Computed values

Formula; Space group; Case; Theory; Remark; Result; experimental value
Ca3Ag3P2As; P-62m; -; DFT (PBEsol); -; bulk modulus B 75 GPa; -
Zr2Rh2BiSb(11-20); R3m; 9.0-Å-thick slab; HSE06@PBE; -; calculated band gap 0.5 eV; -
MnOF; Pnma; -; PBE+U; -; highest spin magnetic moment among all atomic sites 3.853 μB; -
Hf2CN; Pmmn; (010) surface, 9.2 Å film; DFT (PBEsol); -; mean density of states in a window of roughly ±0.2 eV centred on E_F 0.123 states/eV per atom; -
rhombohedral GaF3; -; point defect V_{Ga}⁰, 32-atom host supercell; DFT (PBE); doubtful; total spin moment m_s of the cell 3 μB; -
ZrTaC2; R-3m; point defect N_{i}⁰, 28-atom supercell, referenced to the pure elements; DFT (r2SCAN); doubtful: it includes the strain energy of another functional's geometry; formation enthalpy 3.3 eV; -
LiBO2(110); I-42d; 8.9-Å-thick slab; rSCAN; doubtful: it includes the strain energy of another functional's geometry; surface energy σ 0.9 J/m²; -
MgNSe3; R-3; freestanding sheet, thickness 1 layer; DFT-LDA; doubtful: it includes the strain energy of another functional's geometry; heat of formation 0.0 eV/atom; -
Al5GaN6; P31m; -; DFT (PBE); -; static ε_r 9; -
GeNiSi; F-43m; (110) surface, 3.9 Å film; DFT (PBE); -; vacuum work function 4.3 eV; -
TiMg; Pm-3m; (110) surface, 7.1 Å film; DFT (r2SCAN); -; vacuum work function 4.2 eV; -
corundum-type In2O3(0001); -; 4.9-Å-thick slab; rVV10; -; electron affinity 4.6 eV; In2O3 (Ia-3): electron affinity 4.5 eV
VCoSi(010); Pnma; 5.3-Å-thick slab; DFT (r2SCAN); -; mean density of states in a window of roughly ±0.2 eV centred on E_F 1.342 states/eV per atom; -
Hf4Sn2SiGeO16; P-4m2; -; DFT (r2SCAN); -; mean atomic volume 12 Å³/atom; -
B2 ZnAu; Pm-3m; neutral Zn vacancy, 32-atom cell; DFT (r2SCAN); -; mean density of states in a window of roughly ±0.4 eV centred on E_F 0.236 states/eV per atom; -
Li3Zn; Fm-3m; As substituting for Zn, 1 in 8; PW91; -; mean density of states in a window of roughly ±0.4 eV centred on E_F 0.381 states/eV per atom; -
Pt2GeSi; Pmn2_1; -; PET-OMAD-S (machine-learned potential); without LO-TO splitting; highest optical phonon frequency at Γ 392 cm-1; -
In2SeS; P-3m1; point defect S_{In}⁰ (next to 1 In and 3 S), 32-atom supercell, referenced to the pure elements; MACE-MPA-0+D3(BJ) (machine-learned potential); -; formation enthalpy 2.2 eV; -
GeSb2Se4; R3m; freestanding sheet, thickness 1 layer; DFT (r2SCAN); doubtful: it includes the strain energy of another functional's geometry; heat of formation -0.2 eV/atom; -
Heusler FeCo2Ge; Fm-3m; (110) surface, 8.1 Å film; DFT (PBEsol); -; "mean density of states in a window of roughly ±0.2 eV centred on E_F 0.571 states/eV per atom; spin polarization near the Fermi level -23.10 %; highest spin magnetic moment among all atomic sites 2.946 μB"; -
W2SSe3; Pmn2_1; -; DFT (PBE); -; calculated band gap 0.9 eV; -
WSeTe; Cm; point defect Cu_{i}⁰, 24-atom host supercell; rVV10; -; largest displacement of a host atom 0.275 angstrom; -
fluorite CaF2(311); -; 9.7-Å-thick slab; DFT (PBE); -; calculated minimum direct band gap 5.910 eV; bulk CaF2 (Fm-3m): smallest direct gap 12.1 eV (far-UV reflectance)
GaAlAsSb; Pmm2; Zn substituting for Ga, 1 in 8; PET-OMat-S+D3(BJ) (machine-learned potential); -; substitution energy E_sub 0.4 eV; -